Computed values

| Crystal | Symmetry | Case | Theory | Remark | Result | measured |
|---|---|---|---|---|---|---|
| Sn2Si3 | R-3m | - | DFT (PBEsol) | - | volume 25.5 Å³/atom | - |
| Ru2YSi2 | I4/mmm, #139 | - | SevenNet-0 (machine-learned potential) | - | lowest optical phonon at the zone centre (negative if imaginary) 99.56 cm⁻¹ | - |
| Ge2SiN4 | Fd-3m, #227 | - | rSCAN | - | volume 9.3 Å³/atom | - |
| Au2PbO4 | I41/a, #88 | - | r2SCAN meta-GGA | - | mean electron effective mass 1.09 m_e | - |
| TiHfPb2O6 | P4/mmm, #123 | - | DFT (PBEsol) | - | formation energy -2.44 eV/atom | - |
| 2H-WSSe | P63mc, #186 | biaxial ε_∥ = +1%, (0001) plane | optB88-vdW | - | mean electron effective mass 0.58 m_e | - |
| Co2Er3Si2 | Pbcm, #57 | - | DFT (PBE) | - | lattice constant a 5.485 Å; lattice constant b 7.544 Å; lattice constant c 12.47 Å | - |
| In4Se3S | R3m | at 2 GPa | HSE06 hybrid DFT | - | calculated smallest direct gap 0.879 eV | - |
| Hg8S5Se3 | P3m1 | +0.8% uniaxial strain along [0001] | Stillinger-Weber (force field) | - | energy relative to the unstrained cell 0.361 meV/atom; uniaxial stress, positive in tension 0.557 GPa | - |
| orthorhombic CaCl2 | Pnnm, #58 | - | r2SCAN+D4 | - | lowest optical phonon at the zone centre (negative if imaginary) 54.30 cm⁻¹; mean electronic relative permittivity 2.693; long-wavelength refractive index (mean over directions) 1.641 | refractive index = 1.605 (hydrophilite, at 589 nm) |
| CdZnP2S6 | C2 | +2% biaxial strain in the (001) plane, other dimensions held | PBE+D3(BJ) | - | calculated smallest direct gap 2.241 eV | - |
| NbTaN2 | Pmma, #51 | +0.5% [010] uniaxial strain | PET-OMat-S (machine-learned potential) | - | energy relative to the unstrained cell 0.335 meV/atom; uniaxial stress, positive in tension 2.040 GPa | - |
| hexagonal diamond Si | - | - | PET-MAD-S 1.6 (machine-learned potential) | without LO-TO splitting | highest zone-center phonon frequency 508 cm-1 | highest zone-centre phonon = 516 cm⁻¹ (4-layer polytype, powder, Raman at room temperature) |
| Al2S3 | Cc | - | DFT (PBEsol) | - | formation energy -1.06 eV/atom | Al2S3 (P61): formation enthalpy = -172.9 kcal/mol (298 K, combustion microbomb calorimetry) |
| HfZrSiO6 | P2, #3 | - | DFT-LDA | - | mean electron effective mass 0.58 m_e | - |
| Ni3Pd3CoMn | P-4m2, #115 | - | DFT (PBEsol) | - | lattice constant a 3.654 Å; lattice constant c 7.426 Å; density 10.20 g/cm³; mean distance to the nearest neighbour 2.577 Å; shortest distance from Ni to its first shell of neighbours 2.571 Å; longest distance from Ni to its first shell of neighbours 2.621 Å | - |
| PtSnZr2S8 | - | 2D form | HSE06 hybrid DFT | - | calculated smallest direct gap 1.742 eV | - |
| SnInTe2 | P4/mmm, #123 | biaxial ε_∥ = +0.5%, (001) plane | DFT-LDA | - | calculated band gap 0.00 eV | - |
| Ni3RuSi8 | C2/m, #12 | - | DFT (PBE) | - | formation energy -0.37 eV/atom | - |
| Cd4SSeTe2 | Pm, #6 | biaxial ε_∥ = -1.2%, (001) plane | HSE06 hybrid DFT | - | calculated smallest direct gap 0.724 eV | - |
| Mg2GeO4 | P-3m1 | +1.6% uniaxial strain along [11-20], other dimensions held | r2SCAN+D3(BJ) | - | calculated smallest direct gap 4.222 eV | Mg2GeO4 (spinel, Fd-3m): optical gap = 5.1 eV (film, spectroscopic ellipsometry) |
| Nb4Cr2Ge5 | Ibam, #72 | - | DFT (PBE) | - | volume 15.7 Å³/atom | - |
| PtCu2 | P-3m1 | - | EAM (force field) | without LO-TO splitting | highest zone-center phonon frequency 245 cm-1 | - |
| szomolnokite (H2FeSO5) | C2/c, #15 | - | r2SCAN meta-GGA | not the ground state | shortest distance from O to its first shell of neighbours 0.986 Å; longest distance from O to its first shell of neighbours 1.765 Å | - |